Task: estimate the r²SCAN result for Cl2 Ge1 (Pnma).
Answer: heat of formation -0.9 eV per atom

Q: What does a learned potential, harmonic, on a structure that the potential relaxed and DFT didn't give for Li1 Se2 Y1 (P3m1)?
A: The frequency of the softest zone-centre optic mode with a machine-learning interatomic potential (negative when imaginary) is -11 cm^-1, the highest Γ-point phonon frequency without LO-TO splitting (machine-learning potential) is 470 cm^-1, the lowest phonon frequency at cell-doubling wavevectors from a machine-learning potential (negative if imaginary) is -11 cm^-1, the largest imaginary phonon frequency from a machine-learning potential (given as negative, 0 if none) is -11 cm^-1 and the upper limit of the phonon spectrum predicted by an ML potential is 470 cm^-1.

Q: What does r²SCAN give for B6 O13 Zn4 (I$\bar{4}$3m)?
A: The largest principal effective mass of holes is 4.61 mₑ, the energy separation to the next band at the valence band maximum is 0.30 eV, the smallest splitting between the lowest and next conduction bands near the conduction band minimum is 3.74 eV, the minimum splitting between the top two valence bands near the VBM is 0.00 eV, the energy separation between the CBM and the opposite-spin conduction band edge is 0.00 eV and the depth of the highest opposite-spin valence state below the valence band maximum is 0.00 eV.

Task: estimate the HSE06+D3 result for Br2 Se2 Ta1 (C2/m).
Answer: mean atomic volume 24 Å^3/atom

Task: estimate the r²SCAN result for P2 Rb2 Ti1 (Ibam).
Answer: net magnetization 0.0 μB per atom

Task: estimate the linear response in PBEsol result for Nb2 Re1 Tc1 (Fm$\bar{3}$m).
Answer: electron-phonon coupling constant 0.17

Task: estimate the GGA-PBEsol result for Bi2 Ca1 (Cmcm).
Answer: room-temperature resistivity 25 uOhm cm
In the lab, it shows a resistivity of 47.34 μΩ cm (single crystal, 300 K, PPMS).

Q: What does HSE give for Ba1 N6 (C2/m)?
A: The calculated E$_g$ (direct) is 4.74 eV, the theoretical density is 2.90 g/cm³ and the signed distance to the hull of all other phases (positive above) is 118 meV/atom.
Measurements on Ba1 N6 (P21/m) find a density of 3.22 g/cm³.